DFT results

[HSE06, as a correction to r2SCAN+rVV10] rock-salt CaTe (Fm-3m), (100) surface: ionisation energy by HSE06 = 4.94 eV, electron affinity by HSE06 = 2.82 eV [measured: CaTe (Fm-3m): electron affinity 3.53 eV (temperature dependence of conductivity and thermionic emission)]
[PBEsol, from the Fermi surface] orthorhombic ZrWSi (No. 62): mean plasma frequency = 3.26 eV
[r2SCAN meta-GGA] tetragonal Ta3P (No. 86): density = 14.68 g/cm³, energy above competing phases = -54 meV/atom, cohesive energy = 7.48 eV/atom, states at Fermi level = 0.50 per eV per atom [measured: density 14.746 g/cm³ (X-ray)]
[HSE06 hybrid DFT] ε-oxovanadium(V) phosphate (No. 9): computed least direct gap = 3.33 eV